DFT results

NiSi3P4 (space group P-43m) was studied in r2SCAN+rVV10, where its volume equals 17.2 Å³/atom. Experimentally, NiSi3P4 (I-42m) has a volume of 17.22 Å³/atom (diffraction).

yttrium disilicide (space group P6/mmm) was studied in r2SCAN+rVV10, where its volume equals 18.9 Å³/atom. Measurements on YSi2 (P6/mmm) find a volume of 17.53 Å³/atom (diffraction).

Within r2SCAN+rVV10, AlLi2TeI3 (space group Cm) is found to have a volume of 33.9 Å³/atom.

Within r2SCAN+rVV10, La3Ge4Br (space group P-4m2) is found to have a volume of 26.8 Å³/atom.

Within r²SCAN, lanthanum orthoborate (space group R3m) is found to have a volume of 12.2 Å³/atom. When LaBO3 (Pnma) is measured, the volume is 12.39 Å³/atom (296 K, diffraction).

Within r2SCAN+D4, BiCd2As3Cl4 (space group Pm) is found to have a volume of 27.2 Å³/atom.

Within GGA-PBEsol, the lithium nickel hydride Li2NiH5 (space group Imm2) is found to have a volume of 8.4 Å³/atom.

intermetallic RaAc3Bi4 (space group Pm-3m) was studied in r2SCAN+rVV10, where its volume equals 42.1 Å³/atom.

Within r²SCAN, the yttrium rhenium boride YReB4 (space group Pbam) is found to have a volume of 10.3 Å³/atom.

the rubidium thallium sulfide RbTlS2 (space group I4/mcm) was studied in r2SCAN+rVV10, where its volume equals 27.5 Å³/atom.

intermetallic MgRh2Al (space group Fm-3m) was studied in GGA-PBEsol, where its volume equals 13.7 Å³/atom.

Within r²SCAN, NbLiTeS (space group R3m) is found to have a volume of 19.3 Å³/atom.

the scandium gold silicide Sc2AuSi2 (space group I4/mmm) was studied in r²SCAN, where its volume equals 18.8 Å³/atom.

Within r²SCAN, LuSc(BO3)2 (space group P2/c) is found to have a volume of 10.7 Å³/atom.

the scandium niobium tin boride Sc3Nb2Sn3B (space group P63/mcm) was studied in r²SCAN, where its volume equals 19.4 Å³/atom.

the lead vanadium oxide PbVO4 (space group I41/amd) was studied in r²SCAN, where its volume equals 14.0 Å³/atom.

Within r²SCAN, the barium calcium fluoride Ba2CaF6 (space group Immm) is found to have a volume of 17.6 Å³/atom.

Ag3TeI (space group Pmn21) was studied in r2SCAN+rVV10, where its volume equals 28.1 Å³/atom.

HfOCl2 (space group P21/m) was studied in r2SCAN+rVV10, where its volume equals 18.8 Å³/atom.

Within r²SCAN, Ba3Te2O9 (space group P63/mmc) is found to have a volume of 16.3 Å³/atom. Experimentally, Ba3Te2O9 (P63/mmc) has a volume of 15.19 Å³/atom (diffraction).

SnPO3F (space group P1) was studied in r²SCAN, where its volume equals 16.9 Å³/atom. Experimentally, SnPO3F (P21/c) has a volume of 14.88 Å³/atom (diffraction).

the lithium yttrium carbide LiYC (space group Cmcm) was studied in r²SCAN, where its volume equals 14.6 Å³/atom.

Within r²SCAN, intermetallic IrBe3 (space group P63/mmc) is found to have a volume of 9.5 Å³/atom.

the magnesium cadmium arsenide Mg2CdAs2 (space group P-3m1) was studied in HSE, where its volume equals 22.0 Å³/atom.

BiPdSe (space group P213) was studied in r²SCAN, where its volume equals 22.9 Å³/atom.

NbS2Cl2 (space group C2/m) was studied in r2SCAN+rVV10, where its volume equals 21.6 Å³/atom. Experimentally, it has a volume of 21.90 Å³/atom (diffraction).

Within r2SCAN+rVV10, Ca2ZnH2 (space group I4/mmm) is found to have a volume of 17.7 Å³/atom.

Within r²SCAN, Zr3NiIr2Bi3 (space group Imm2) is found to have a volume of 21.8 Å³/atom.

Within r²SCAN, AgAlWO5 (space group Cc) is found to have a volume of 12.9 Å³/atom.

the lithium germanide LiGe (space group P-6m2) was studied in r²SCAN, where its volume equals 16.2 Å³/atom. In the lab, LiGe (I41/a) shows a volume of 17.23 Å³/atom (293 K, diffraction).

the niobium copper boride NbCuB4 (space group P6/mmm) was studied in r²SCAN, where its volume equals 9.1 Å³/atom.

Nd2WO6 (space group P212121) was studied in r²SCAN, where its volume equals 14.2 Å³/atom. In experiments on Nd2WO6 (C2/c), the volume is 13.86 Å³/atom (diffraction).